compound & symmetry & experiment & method & result \\
\hline
InSnTe & R$\bar{3}$m & - & vdW-DF3-opt2 & atomic volume 36 Å^3/atom \\
Tl2MgSiSe4 & C2 & - & r2SCAN+rVV10 & net spin moment 0.0 μ_B/atom \\
NaLiCdO$_2$ & I2$_1$2$_1$2$_1$ & - & DD-r2SCANH with spin-orbit coupling & DD-r²SCANH direct–fundamental gap difference E$_g$,dir − E$_g$ 0.00 eV \\
cubic barium zirconate & Pm$\bar{3}$m & band gap = 5.0 eV (perovskite, powder, optical spectroscopy) & HSE06+D3 & calculated band-gap energy 4.8 eV \\
RuAsSe & P21/c & - & hybrid DFT (HSE06) & calculated band-gap energy 1.2 eV \\
MgAg2Zn & Fm-3m & - & isotropic Eliashberg theory in PBEsol & superconducting transition temperature from isotropic Eliashberg theory 0.0 K \\
Ge$_2$PoO$_6$ & P$\bar{3}$1m & - & a calculation of effective masses (r2SCAN on HSE06's structure, without spin-orbit coupling) & averaged hole mass from the r2SCAN meta-GGA 0.61 m₀; DOS effective mass of electrons m$_{de}$ 2.23 m₀; m*$_e$ along the lightest axis 0.61 m₀; maximum directional electron effective mass 1.09 m₀; vertical energy gap from the conduction band edge to the next band up 0.60 eV; m*$_{DOS}$,h 0.95 m₀ \\
KTbCr2O8 & P212121 & - & DFT (r2SCAN) & crystal density 4.04 g/cm³; decomposition energy (negative if stable) -43 meV per atom \\
TlMnF$_4$·H$_2$O & C2/c & - & r2SCAN+U & net spin moment 0.0 μ_B/atom \\
chalcopyrite copper gallium telluride & I$\bar{4}$2d & formation enthalpy = -168.2 kJ/mol & hybrid DFT (HSE06) & formation energy per atom -0.4 eV per atom \\
CuGe$_2$P$_3$ & Cc & CuGe2P3 (E1, F-43m): optical gap = 0.9 eV (powder, 300 K, diffuse reflection) & hybrid DFT (HSE06) & calculated minimum direct energy gap 1.13 eV \\
silver iodide & P6$_3$/mmc & AgI (wurtzite, P63mc): band gap = 2.8 eV (300 K) & hybrid DFT (HSE06) & calculated minimum direct energy gap 2.17 eV \\
ZnPtF$_6$ & R$\bar{3}$ & - & DFT (r2SCAN) & electron Fröhlich coupling constant α 4.40; electron Fröhlich polaron binding energy E$_{pol}$ 225.2 meV; Fröhlich α$_h$ 4.99; hole Fröhlich polaron binding energy E$_{pol}$ 258.0 meV; mean LO-phonon energy E$_{LO}$ 48 meV; high-frequency dielectric constant ε$_∞$ used in the polaron model 3.02 \\
Ce$_3$Pt$_3$Sb$_4$ & I$\bar{4}$3d & - & DFT (r2SCAN) & formation energy per atom -1.2 eV per atom \\
Li2HgZn & F-43m & - & r2SCAN+rVV10 & formation energy per atom -0.3 eV per atom \\
indium sulfide bromide & Pmmn & - & r2SCAN+rVV10 & formation energy per atom -0.9 eV per atom \\
BiThO$_3$(IO$_3$) & Pbca & - & r2SCAN+D4 & frequency of the softest optical mode at the Brillouin-zone center 17 1/cm; highest zone-centre vibrational frequency including the LO shift 787 1/cm; lowest principal static relative permittivity 19.92 \\
RbSb$_4$F$_{13}$ & I4/m & - & HSE06+D3 & formation energy per atom -2.4 eV per atom \\
KNaTeS$_2$ & Pmn2$_1$ & - & DFT (r2SCAN) & net spin moment 0.0 μ_B/atom \\
MgCuAs & P4/nmm & volume = 16.31 Å³/atom (diffraction) & DFT (r2SCAN) & atomic volume 16 Å^3/atom \\
Li$_2$TiCu & P4/nmm & - & DFT (r2SCAN) & atomic volume 16 Å^3/atom \\
DyIr3Be2 & P6/mmm & - & DFT (r2SCAN) & atomic volume 14 Å^3/atom \\
Ti$_4$InAlN$_2$ & P$\bar{3}$m1 & - & DFT (r2SCAN) & net spin moment 0.0 μ_B/atom \\
Hg2P2Se6 & P-1 & Hg2P2Se6 (C2/c): volume = 25.06 Å³/atom (diffraction) & rev-vdW-DF2 & atomic volume 26 Å^3/atom \\
Ti$_4$ON$_3$ & R$\bar{3}$m & - & DFT (r2SCAN) & net spin moment 0.0 μ_B/atom \\
arsenopyrite-type RuSbS & - & - & DFT (r2SCAN) & atomic volume 18 Å^3/atom \\
Na$_2$ZnH$_4$ & I4/mmm & - & hybrid DFT (HSE06) & calculated band-gap energy 1.6 eV \\
LiMgPdAl & R$\bar{3}$m & - & DFT (r2SCAN) & crystal density 4.48 g/cm³; decomposition energy (negative if stable) -4 meV per atom; E$_{coh}$ 3.31 eV per atom; density of states at the Fermi level 0.30 per eV per atom \\
NaSrAu$_4$ & Imm2 & - & DFT-PBEsol & formation energy per atom -0.4 eV per atom \\
CsLi$_2$Cl$_3$ & Cmcm & - & hybrid DFT (HSE06) & calculated minimum direct energy gap 6.98 eV \\
WAlB & Cmcm & - & isotropic Eliashberg theory in PBEsol & superconducting transition temperature from isotropic Eliashberg theory 0.0 K \\
KBr$_2$Cl & C2/m & - & r2SCAN+rVV10 & atomic volume 34 Å^3/atom \\